YBi2O4Cl (P4/mmm) by HSE06+D3 → volume 16 Å³ per atom [expt.: volume = 16.46 Å³/atom (diffraction)]
LaCuH (#123) by DFT (r2SCAN) → largest atomic moment 0.06 μB, magnetisation 0.06 T, size of the spin polarisation at Fermi level 27 %, lead of parallel spins over the best other order 5.7 meV per magnetic atom
MnGe₂F₆ (#72) by r2SCAN+U → density 3.67 g/cm³
Li2Gd2GaGe (P-6m2) by DFT (r2SCAN) → volume 21 Å³ per atom
Gd₂NF₂ (#164) by DFT (r2SCAN) → volume 15 Å³ per atom
Pt₃Ga (#127) by DFT (PBE) → theoretical band gap 0.0 eV
Y₂NiAs₂ (#194) by DFT (r2SCAN) → volume 21 Å³ per atom
Li₄HfO₃F₂ (#71) by hybrid DFT (HSE06) → theoretical least direct gap 6.00 eV
ZrSeS₂ (#62) by DFT (r2SCAN) → density 4.32 g/cm³, energy above competing phases -3 meV/atom, cohesive energy 4.90 eV/atom
MgCu2-type YbPt₂ by DFT (r2SCAN) → density 16.93 g/cm³, energy above competing phases -122 meV/atom, cohesive energy 5.59 eV/atom, states at Fermi level 1.18 per eV per atom
ordered Mg₃.₅Cd₁.₅Tl₂ (#146) by DFT (r2SCAN) → volume 23 Å³ per atom
SmZn₂Ga₂ (#139) by DFT (PBEsol) → energy to lift an f electron into the empty bands, in the Hubbard-I limit 5.7 eV